DFT results

## HgSO4 (space group Pmn21)
r2SCAN results
average volume per atom: 12.8 Å³/atom
expt.: volume = 12.59 Å³/atom (diffraction)

## CaPtGa (space group Pnma)
r2SCAN results
average volume per atom: 19.8 Å³/atom
expt.: volume = 20.14 Å³/atom (diffraction)

## Bi7Al16NbSe32 (space group I4)
r2SCAN results
average volume per atom: 27.7 Å³/atom

## Pd9Te4 (space group P21/c)
r2SCAN results
average volume per atom: 18.2 Å³/atom
expt.: volume = 17.66 Å³/atom (diffraction)

## Zr$_2$N (space group #141)
r2SCAN results
average volume per atom: 16.4 Å³/atom

## BeZnGe$_2$N$_4$ (space group #82)
r2SCAN results
average volume per atom: 10.2 Å³/atom

## AlGaNiO$_4$ (space group #74)
r2SCAN results
average volume per atom: 9.6 Å³/atom

## CaSnO3 (space group C2/m)
r2SCAN results
average volume per atom: 15.1 Å³/atom
expt.: CaSnO3 (Pm-3m): volume = 10.97 Å³/atom (diffraction)

## OsZr$_{15}$O$_{32}$ (space group #1)
r2SCAN results
average volume per atom: 11.8 Å³/atom

## V$_3$SnO$_8$ (space group #3)
HSE06 results
average volume per atom: 10.2 Å³/atom

## barium magnesium tetrafluoride (space group #63)
r2SCAN results
average volume per atom: 14.1 Å³/atom
expt.: BaMgF4 (Cmc21): volume = 14.50 Å³/atom (200 K, diffraction)

## InCu$_4$ (space group #74)
r2SCAN results
average volume per atom: 13.4 Å³/atom

## Pt45Zn10Sb5N (space group P4/m), no spin
r2SCAN results
average volume per atom: 15.3 Å³/atom

## Rh$_2$NiS$_4$ (space group #227)
r2SCAN results
average volume per atom: 16.2 Å³/atom

## perovskite sodium metaantimonate (space group #62)
r2SCAN+rVV10 results
average volume per atom: 11.2 Å³/atom
expt.: volume = 11.21 Å³/atom (diffraction)

## CrB-type PtNd
r2SCAN results
average volume per atom: 24.1 Å³/atom
expt.: volume = 23.51 Å³/atom (diffraction)